Computed values

According to r2SCAN, Fe3Zr2Ge (P6_3/mmc) has a ΔH_f of -0.39 eV per atom.

At the r2SCAN level, Zn3Mo (Pm-3m) shows a volume per atom of 14.0 Å^3/atom.

At the r2SCAN+DMFT at 600 K, paramagnetic level, Ta3ZrN6 (P2_1/m) (double counting: following, bands: r2scan, kelvin: 600) shows a charge gap of the paramagnetic DMFT solution of 0.0 eV, a correlation-induced mass enhancement calculated with DMFT of 1.03, a DMFT Sommerfeld coefficient per mole of formula units of 3.0 mJ/(mol K²), a DMFT persistent local moment of 0.06 μB and a DMFT instantaneous local magnetic moment of 1.452 μB.

At the r2SCAN level, Ti3TaC4 (Pm-3m) shows a volume per atom of 10.4 Å^3/atom.

According to r2SCAN, PdNi2P (110) (I-4) (non-spin-polarized) has an E_surf of 1.42 J m⁻².

According to HSE06, HgGd2O4 (P-3m1) has a volume per atom of 16.6 Å^3/atom.

According to derived from the RPA on the spins' coupling (on r2SCAN+U's orbitals), CrGeSbO6 (P-42_1m) has an E_FM − E_AFM for the lowest antiparallel configuration (RPA) of 7.6 meV per magnetic atom.

According to r2SCAN, rhombohedral perovskite NiPrO3 (remark: 4f levels left out) has a computed band gap of 0.00 eV.

At the r2SCAN level, Zr2Mn3Ni (P63/mmc) shows a maximum local magnetic moment of 3.29 μB, a net magnetization of 0.94 T, an absolute spin polarisation at the Fermi level of 51 % and a lowest energy among non-FM spin configurations, referenced to FM of 22 meV per magnetic atom.

According to r2SCAN, Tl-1212 Cu2CaSr2TlO7 (102) has an E_surf of 1.13 J m⁻².

According to r2SCAN, Ni4ScAs2 (301) (P4_2/mnm) (non-spin-polarized) has an E_surf of 1.63 J m⁻².

According to r2SCAN, GaCoGe (101) (Pnma) (non-spin-polarized) has a work function φ of 4.36 eV.

At the r2SCAN level, Ga3RuPm2 (P6_3/mmc) shows a ΔH_f of -0.67 eV per atom.

At the AFQMC on cohesion (with the RPA's size correction) level, ZnGaAlS4 (I-4) shows an AFQMC atomization energy per atom of 3.942 eV per atom and a ratio of the correlation contribution to the total cohesive energy of 36 %.

At the r2SCAN level, Gd2S3-type Sc2O3 (Pnma) shows a ΔH_f of -3.71 eV per atom. In the lab, Sc2O3 (cubic, Ia-3) shows a formation enthalpy of -1908.3 kJ/mol (298 K).

According to HSE06, LiPN2 (I-42d) has a volume per atom of 9.2 Å^3/atom. Experimentally, LiPN2 (I-42d) has a volume of 9.31 Å³/atom (diffraction).

According to AFQMC on cohesion (against r2SCAN), rock-salt magnesium selenide (Fm-3m) has a cohesive energy correction ΔE_coh from AFQMC of 0.01 eV per atom.

According to LAK, K4ZnP2 (R-3m) has a ΔH_f of -0.56 eV per atom.

According to r2SCAN+U, manganese antimonate (P321) (remark: the magnetic order is undecided) has a net magnetic moment μ of 0.19 μB/atom. Experiment gives it a saturation moment per atom of 0.5444 μB (trigonal chiral layered, powder, in a saturating field, 2.4 K, pulsed-field magnetisation).

At the HSE06 level, YBiB2O6 (R-3) shows a computed minimum direct band gap of 5.27 eV.

According to r2SCAN, chalcopyrite beryllium silicon nitride has a net magnetic moment μ of 0.00 μB/atom.

According to r2SCAN, V3PaO6 (R3) has a crystallographic density D_x of 6.91 g cm⁻³, a ΔE vs. competing phases of 43 meV atom⁻¹ and a cohesive energy of 6.65 eV per atom.

According to PBEsol+U+V (U and V by linear response), FeCuO3 (R-3) (element: Cu) has a largest atomic magnetic moment from PBEsol+U+V of 3.78 μB.

At the r2SCAN+rVV10 level, AlGaZnO4 (Imma) shows a bulk modulus B_0 of 209 GPa.

According to r2SCAN, Ba2O(SO4) (I4/mcm) has a computed minimum direct band gap of 2.65 eV.

According to r2SCAN+U, tetragonal copper chromite (I4_1/amd) has a crystallographic density D_x of 5.39 g cm⁻³ and a ΔE vs. competing phases of 5 meV atom⁻¹. As measured, CuCr2O4 (I41/amd) has a density of 5.4 g/cm³ (tetragonal, 298 K).

At the r2SCAN level, BaKPS4 (Pnma) shows a volume per atom of 28.4 Å^3/atom. Experimentally, it has a volume of 28.05 Å³/atom (diffraction).

According to derived from G0W0@HSE06, ordered Mg0.2Zn0.8S (I-4) has a ΔE_g (G₀W₀ − HSE06) of 0.66 eV.

At the r2SCAN level, MnFeO(PO4) (Pnma) shows a net magnetic moment μ of 0.00 μB/atom.

According to r2SCAN+rVV10, CsPOS2 (Immm) has a bulk modulus B_0 of 12 GPa.

At the r2SCAN level, Sr2Zn3Sn6 (Cmcm) shows a ΔH_f of -0.34 eV per atom.

At the AFQMC on cohesion (with the RPA's size correction) level, LiTeO2Br (P21/m) shows an AFQMC atomization energy per atom of 3.52 eV per atom and a ratio of the correlation contribution to the total cohesive energy of 55 %.